Computed values

At the GFN1-xTB (tight binding) level, TaSi₃C₂Ge₂ in P3m1 (at 6 GPa) shows a computed band gap Eg of 0.0 eV.
According to PBE+D3(BJ), ZnSnO₂ in P4mm has a computed band gap Eg of 1.5 eV.
Experiment gives unstrained Cu0.75Ni0.25 (alloy, Fm-3m) a band gap of 0 eV (metallic, no gap). At the WC level, NiCu₃ in I4/mmm (+2% uniaxial strain along [100]) shows a computed band gap Eg of 0.0 eV.
At the DFT-LDA level, ordered HfGa₀.₅Al₀.₅ in Cmmm (+2% biaxial strain in the (010) plane) shows a computed band gap Eg of 0.0 eV.
According to r2SCAN meta-GGA, Zr5TaC4 in P3m1 has a computed band gap Eg of 0.0 eV.
At the HSE06@PBE level, TaK₃O₈ in I4̄2m (-0.75% biaxial strain in the (001) plane) shows a computed band gap Eg of 5.6 eV.
According to DFT-LDA, ordered Si₀.₅Ge₂.₅N₄ in Pm (-2.4% biaxial strain in the (001) plane) has a computed band gap Eg of 2.7 eV.
At the r2SCAN meta-GGA level, NiAuO₂ in P6₃/mmc shows a computed band gap Eg of 0.0 eV.
At the AM05 level, Sn₂AgAs₂ in R3̄m shows a computed band gap Eg of 0.0 eV.
At the r2SCAN meta-GGA level, ordered Sr₀.₅Ca₀.₅CuSe₂ in P4/mmm shows a computed band gap Eg of 0.0 eV.
At the HSE06@PBE level, ordered Ge₀.₅Sn₀.₅O₂ in I4₁md shows a computed band gap Eg of 2.5 eV.
According to DFT-LDA, Rh2NiCu in Cm (+1.5% uniaxial strain along [100], other dimensions held) has a computed band gap Eg of 0.0 eV.
According to r2SCAN meta-GGA, Al₃In₃P₃Sb₂As in P1 has a computed band gap Eg of 0.2 eV.
At the PBE0@PBE level, ZnSn₂O₃ in Cmm2 (at 3 GPa) shows a computed band gap Eg of 1.2 eV.
At the DFT (PBE) level, InLiS in C2/m (at 4 GPa) shows a computed band gap Eg of 0.0 eV.
Experiment gives LaC2 (I4/mmm) a band gap of 0 eV (tI6 (CaC2 type), a metal, no gap). At the vdW-DF-cx level, tetragonal lanthanum carbide in I4/mmm shows a computed band gap Eg of 0.0 eV.
At the HSE06@PBE level, LiPN₂ in I4̄2d (-1.5% biaxial strain in the (001) plane) shows a computed band gap Eg of 5.1 eV.
At the DFT (PBE) level, ordered In₀.₂₅Ga₀.₂₅Al₀.₅N in Cm shows a computed band gap Eg of 1.6 eV.
At the HSE06 hybrid DFT level, ordered GeS₀.₅Te₀.₅ in Cm (+2.4% uniaxial strain along [100], other dimensions held) shows a computed band gap Eg of 0.8 eV.
According to GW (G0W0 from PBE), ordered Mg₀.₅Zn₀.₅Br₂ in Cmmm has a computed band gap Eg of 4.1 eV.
In the lab, MgZnO2 (alloy, P63mc) shows a band gap of 4.5 eV (film). According to DFT (PBEsol), MgZnO2 in Pmn21 has a computed band gap Eg of 1.8 eV.
At the DFT (PBEsol) level, Ti₂CN in R3̄m (at 10 GPa) shows a computed band gap Eg of 0.0 eV.
According to HSE06@PBE, In₂SbCl in Pmn2₁ (-1% uniaxial strain along [010]) has a computed band gap Eg of 0.5 eV.
At the PW91 level, Cd3ZnS4 in Cm shows a computed band gap Eg of 1.2 eV.